Simulation summary

PbO, isolated sheet, using the SnO cell parameters by r²SCAN (remark: doubtful: two programs disagree under PBEsol) -> average nearest-neighbor distance at the 3-coordinate Pb site 2.240 Å
corundum-type Ti2O3 in R-3c by PW91 -> V/N 11 Å3/atom [lab value: volume 10.44 Å³/atom (diffraction)]
Zn3WN4 in No. 31 by PBEsol -> lattice constant a 6.496 Å, lattice parameter b 5.620 Å, c-axis lattice parameter 5.306 Å, mass per unit volume 7.475 g/cm³, average nearest-neighbor distance 1.929 Å [lab value: a = 6.56, b = 5.681, c = 5.324 Å (synchrotron powder XRD, on the paper's own axes)]
ordered Sn0.5Si0.5C in No. 156 by PET-OMAD-S (machine-learned potential) -> min. optical phonon freq. at Γ (imag. as negative) 81.24 cm⁻¹
Ba3Ti2SnO9 in Cmmm by HSEsol -> calculated VBM–CBM gap 3.7 eV
NbMo3C2N2 in P3m1, +3.6% biaxial strain in the (0001) plane by r2SCAN+D3(BJ) -> V/N 11 Å3/atom
ordered HgS0.25Se0.75 in No. 6 by SevenNet-0 (machine-learned potential) -> formation energy from the elements -0.2 eV atom⁻¹
Ga2AlN3 in No. 156, +2.4% strain applied along the [0001] axis by PBEsol (remark: without LO-TO splitting) -> maximum zone-center phonon frequency (no LO-TO splitting) 717 cm⁻¹